half-Heusler TiNiSb: theory against experiment

Lattice constant a
- calculated, DFT-HSE06: 5.93 Å
- calculated, rev-vdW-DF2: 5.919 Å
- calculated, HSEsol: 5.862 Å
- calculated, DFT-PBEsol: 5.873 Å
- calculated, DFT-PBE: 5.952 Å
- calculated, r2SCANh: 5.911 Å
- calculated, rVV10: 5.992 Å
- calculated, optB88-vdW: 5.946 Å
- calculated, r2SCAN0: 5.931 Å
- calculated, revPBE+D3: 5.835 Å
- calculated, DFT (LDA): 5.816 Å
- calculated, DFT-r2SCAN: 5.911 Å
- calculated, PBE0: 5.935 Å
- calculated, MS2: 5.889 Å
- lab: 5.872 Å (diffraction)
- lab: 5.878 Å (diffraction)

Volume
- calculated, AM05: 16.83 Å³/atom
- calculated, DFT-PBEsol: 16.88 Å³/atom
- calculated, rSCAN: 17.18 Å³/atom
- calculated, optB86b-vdW: 17.21 Å³/atom
- calculated, PBE0: 17.42 Å³/atom
- calculated, vdW-DF-cx: 16.99 Å³/atom
- calculated, PET-OMAD-S (machine-learned potential): 16.86 Å³/atom
- calculated, PBE+U: 17.6 Å³/atom
- calculated, DFT-r2SCAN: 17.26 Å³/atom
- calculated, rev-vdW-DF2: 17.28 Å³/atom
- calculated, DFT-PBE: 17.57 Å³/atom
- calculated, DFT-HSE06: 16.97 Å³/atom
- calculated, r2SCAN+D3: 16.91 Å³/atom
- calculated, DFT (LDA): 16.33 Å³/atom
- lab: 16.92 Å³/atom (diffraction)
- lab: 16.87 Å³/atom (diffraction)